DFT results

Ge3 Si7 (R3m, rhombohedral) was studied in RPBE, where its hole conductivity effective mass (directional harmonic mean) equals 0.173 m_e.

Within SCAN, In4AsSb3 (Amm2) is found to have an average volume per atom of 33.1 Å³ per atom.

Al1 Ga5 N1 Sb5 (Cm, monoclinic) was studied in SevenNet-0 (machine-learned potential), where its average volume per atom equals 27.2 Å³ per atom.

the indium scandium nitride In5Sc3N8 (Cmm2, orthorhombic) ((010) biaxial strain, ε = +0.75%) was studied in DFT (PBEsol), where its longest center-to-vertex distance in the N coordination polyhedron equals 2.181 Å and its strain along the (010) plane normal equals -0.645 %.

Within DFT (PBE), the indium selenide In6Se7 (P2_1/m, monoclinic) ([100] axis strained uniaxially by +1%) is found to have a strain energy of 0.389 meV atom⁻¹ and a σ (uniaxial, tension positive) of 0.471 GPa.

Within SevenNet-0+D3(BJ) (machine-learned potential), Ga6 In2 S3 Se5 (P3m1, trigonal) ([11-20] axis strained uniaxially by -0.8%) is found to have a strain energy of 0.330 meV atom⁻¹ and a σ (uniaxial, tension positive) of -0.532 GPa.

Within DFT (PBEsol), intermetallic AlW3Mo4 (P2, monoclinic) is found to have a density of electronic states g(E) within roughly 0.2 eV on either side of the Fermi level of 0.554 states/eV per atom.

Within PBE+D3(BJ), c-boron phosphide ([111] axis strained uniaxially by -1%) (remark: without LO-TO splitting) is found to have an ω_max(Γ) of 836 1/cm. Experimentally, unstrained BP (zinc blende, F-43m) has a highest zone-centre phonon of 794 cm⁻¹ (300 K, Raman scattering).